[AM05] Li2TaNbO6 (Amm2), +1% biaxial strain in the (001) plane: volume = 14.4 Å³ per atom
[SevenNet-l3i5 (machine-learned potential)] cubic Rh₂Sb (Fm3̄m, #225): volume = 18.4 Å³ per atom; vs experiment: Rh2Sb (Pnma): volume = 15.89 Å³/atom (diffraction)
[PET-OMAD-S (machine-learned potential)] orthorhombic CsYZnSe₃ (Cmcm, #63): volume = 29.1 Å³ per atom; vs experiment: volume = 29.82 Å³/atom (153 K, diffraction)
[DFT (PBEsol)] BaCaBiTaO6 (R3): volume = 14.8 Å³ per atom
[HSE06 hybrid DFT] inverse perovskite Ti₃InN: volume = 14.4 Å³ per atom
[r2SCAN meta-GGA] monoclinic BaIn₂TeSe₃ (C2, #5), -3% biaxial strain parallel to (100): volume = 32.3 Å³ per atom
[DFT (PBEsol)] full-Heusler MnRh2Sb (Fm-3m): volume = 15.1 Å³ per atom
[MS-PBEl] tetragonal SiC (P4₂/mnm, #136): volume = 10.9 Å³ per atom; vs experiment: SiC (R3m): volume = 10.35 Å³/atom (diffraction)